Simulation summary

PBE+D3(BJ) run on beta-Sn₃N₄ (remark: without LO-TO splitting) finished: top zone-centre optical mode = 736 cm^-1
MACE-MPA-0 (machine-learned potential) run on monoclinic SnHfSi₂O₈ (space group Pm) (remark: without LO-TO splitting) finished: top zone-centre optical mode = 853 cm^-1
r²SCAN run on monoclinic ordered Hf₀.₂₅Zr₀.₂₅Ti₀.₅O₂ (space group Cm), -3% uniaxial strain along [010] (remark: without LO-TO splitting) finished: top zone-centre optical mode = 866 cm^-1
PET-MAD-S 1.6 (machine-learned potential) run on hexagonal AgTi₃S₃ (space group P6₃/mmc) (remark: without LO-TO splitting) finished: top zone-centre optical mode = 394 cm^-1
PBE run on tetragonal ordered InP₀.₅As₀.₅ (space group P4̄m2) (remark: without LO-TO splitting) finished: top zone-centre optical mode = 284 cm^-1
PBEsol run on SnSiC2 (space group P3m1), -2.25% biaxial strain in the (0001) plane (remark: without LO-TO splitting) finished: top zone-centre optical mode = 818 cm^-1
PET-OMAD-S (machine-learned potential) run on orthorhombic Ca₂Si (space group Pnma), +1.8% shear strain between [100] and [010] (remark: without LO-TO splitting) finished: top zone-centre optical mode = 267 cm^-1
LDA run on BN (space group Fmm2), -3% uniaxial strain along [010], other dimensions held (remark: without LO-TO splitting) finished: top zone-centre optical mode = 1380 cm^-1; vs experiment: unstrained BN (hexagonal, P63/mmc): highest zone-centre phonon = 1370 cm⁻¹ (Lorentz oscillator parameters from literature infrared data)
LDA run on delta-WN (space group P-6m2) (remark: without LO-TO splitting) finished: top zone-centre optical mode = 505 cm^-1
SevenNet-0 (machine-learned potential) run on tetragonal Sn₂FeMoLa₂ (space group P4̄m2) (remark: without LO-TO splitting) finished: top zone-centre optical mode = 182 cm^-1
PET-OMat-S (machine-learned potential) run on trigonal ordered Sn₀.₂Si₀.₈C (space group P3m1) (remark: without LO-TO splitting) finished: top zone-centre optical mode = 911 cm^-1
PBE run on LiBeP (space group P4/nmm), +1% biaxial strain in the (001) plane (remark: without LO-TO splitting) finished: top zone-centre optical mode = 610 cm^-1